compound; space group; observed; functional; remark; result
dolomite CaMg(CO3)2; R-3; formation enthalpy -2315 kJ/mol (dolomite, 298 K); r²SCAN0; -; energy of formation -2.36 eV/atom
ZnMn2O4; I41/amd; highest zone-centre phonon 679 cm⁻¹ (tetragonal spinel, ceramic, 300 K, micro-Raman scattering); rVV10; without LO-TO splitting; top optical phonon 637 cm-1
AlB2-type tantalum diboride; No. 191; formation enthalpy -188.7 kJ/mol (298 K, fluorine bomb calorimetry); DFT (PBE); -; energy of formation -0.65 eV/atom
rhombohedral KBOC; No. 160; volume 12.99 Å³/atom (296 K, diffraction); RPBE; -; volume 14.1 Å³/atom
rock-salt zirconium monocarbide; No. 225; volume 12.98 Å³/atom (298 K, diffraction); r²SCAN-L; -; volume 13.0 Å³/atom
C40 niobium disilicide; No. 180; formation enthalpy -138.1 kJ/mol (hexagonal, 298 K); revPBE; -; energy of formation -0.54 eV/atom
MgCu2; Fd-3m; a = 7.05 Å (cubic Laves, MgCu2 type); optB86b-vdW; -; lattice constant a 6.998 Å
monoclinic antimony telluroiodide; No. 12; a = 13.698, b = 4.229, c = 9.191 Å (monoclinic, single crystal, single-crystal XRD, on the paper's own axes); LAK; -; "lattice constant a 14.380 Å; lattice constant b 4.389 Å; lattice constant c 9.826 Å; cell angle β 129.16 degrees"